Calculated properties

K2Pb2S2Se (C2/m) | r2SCAN+rVV10 | electrons per atom (filled shells, K 3p): 6.0 | band centre from the valence band top (filled shells, K 3p): -13.75 eV | electrons per atom (filled shells, Pb 6s): 1.9 | band centre from the valence band top (filled shells, Pb 6s): -7.35 eV | electrons per atom (filled shells, Pb 6p): 1.7 | electrons per atom (filled shells, Se 4p): 5.0
MnO5PaRb (Cc) | DFT-HSE06 | sizes of the largest moments within atomic spheres (Mn): 2.40 μB
O8U3 (Cmmm) | r2SCAN+U | calculated least direct gap: 1.32 eV | calculated band gap with spin-orbit coupling: 0.94 eV; vs observed: O8U3 (Amm2): band gap = 1.89 eV (film, UV-vis spectroscopy)
Al2GaRh3 (P4/mmm) | DFT-r2SCAN | resistivity times mean free path along worst axis: 18.4 ×10⁻¹⁶ Ω m²
C6H12O4 (P2/c) | r2SCAN+rVV10 | electrons per atom (filled shells, C 2p): 2.9 | band centre from the valence band top (filled shells, C 2p): -4.01 eV | electrons per atom (filled shells, H 1s): 0.7 | band centre from the valence band top (filled shells, H 1s): -4.68 eV | electrons per atom (filled shells, O 2p): 4.2 | band centre from the valence band top (filled shells, O 2p): -3.48 eV
YScPd2Al4 (Amm2) | DFT-r2SCAN | elastic constant (C11): 153 GPa | elastic constant (C12): 93.9 GPa | elastic constant (C13): 60.1 GPa | elastic constant (C22): 188 GPa | elastic constant (C23): 74.8 GPa | elastic constant (C33): 163 GPa
NiRuSb4 (P2/m) | DFT-r2SCAN | sizes of spin moments (with spin-orbit coupling, Ru): 0.40 μB
CuKS2SeTh (Cmcm) | r2SCAN+rVV10 | electron density of states mass: 1.2 m_e | effective density of conduction states at 300 K: 3.4e+19 per cm³ | distance to the next conduction band: 0.13 eV | hole mass: 1.2 m_e | hole density of states mass: 2.9 m_e | effective density of valence states at 300 K: 1.2e+20 per cm³
AgLaSn2Te4 (P2/m) | r2SCAN+rVV10 | mean Bader basin volume (Ag): 22.7 Å³ | mean Bader basin volume (La): 23.6 Å³ | mean Bader basin volume (Sn): 25.6 Å³ | mean Bader basin volume (Te): 39.2 Å³
K4CdPu3O12 (Im-3m) | r2SCAN+U | volume: 15.2 Å³ per atom
Bi4Ti3Y (Fmmm) | DFT-r2SCAN | mean Bader charge (Y): 1.58 e | mean Bader charge (Ti): 0.91 e | mean Bader charge (Bi): -1.07 e
CaCl3H4N (Pmc21) | DFT-r2SCAN | elastic constant (C11): 65.0 GPa | elastic constant (C12): 16.0 GPa | elastic constant (C13): 15.9 GPa | elastic constant (C22): 38.6 GPa | elastic constant (C23): 22.4 GPa | elastic constant (C33): 40.3 GPa
Cs2ReI6 (Fm-3m) | r2SCAN+rVV10 | electron effective mass: 1.30 electron masses
CrMn2Si6 (C222) | DFT-r2SCAN | electron effective mass: 2.00 electron masses
CrMn4O8 (C2/m) | r2SCAN+U | elastic constant (C44): 28.2 GPa | elastic constant (C55): 35.5 GPa | elastic constant (C66): 105 GPa | elastic constant (C15): 5.9 GPa | elastic constant (C25): 0.9 GPa | elastic constant (C35): 10.7 GPa
F6InNiTl (P312) | r2SCAN+U | energy above hull: 33 meV/atom | density: 5.24 g/cm³ | formation energy with spin-orbit coupling: -2.425 eV/atom